Simulation summary

compound, space group, system, method, volume [Å³ per atom], experimental value
tetragonal SrRu2As2, I4/mmm, -, PET-OMat-S (machine-learned potential), 20.2, -
cubic Ca2AuAs, Fm-3m, -, GGA-PBEsol, 22.8, -
tetragonal HfRu2Cd, P4/mmm, -, r2SCAN meta-GGA, 16.4, -
orthorhombic Hg2Zn3S2Te3, Imm2, -, HSE12+SOC, 27.2, -
Cd3Sn2ZnO6, C2, -, MACE-MPA-0 (machine-learned potential), 18.2, -
trigonal CdIr2Sn2, P-3m1, -, SCAN, 19.0, -
orthorhombic ordered PbGe0.5Sn0.5, Pmm2, under an applied pressure of 3 GPa, r2SCAN+rVV10+SOC, 32.4, -
orthorhombic ordered Mg0.25Zn0.75O, Cmmm, uniaxial strain ε = -3.6% along [100], rigid-ion Morse (force field), 9.0, -
La2SSeH2, P-3m1, -, MACE-MPA-0+D3(BJ) (machine-learned potential), 18.3, -
hexagonal YCuP, P-62m, -, r2SCAN meta-GGA, 17.3, -
tetragonal Ru2RhAl3, P4/mmm, -, HSE06 hybrid DFT, 13.1, -
beta-Y2Si2O7, C2/m, -, GGA-PBEsol, 13.0, "volume 12.91 Å³/atom (100 K, diffraction)"
tetragonal WPtRu, P4/nmm, -, PET-OMat-S (machine-learned potential), 15.2, -
monoclinic AlB2N3, Cm, uniaxial strain ε = -3% along [100], rev-vdW-DF2, 8.5, -
monoclinic Li3PTeSe3, Cm, -, GGA-PBEsol, 23.7, -
cubic cesium auride oxide, Pm-3m, -, DFT-LDA, 34.9, Cs3AuO (P63/mmc): volume 37.49 Å³/atom (diffraction)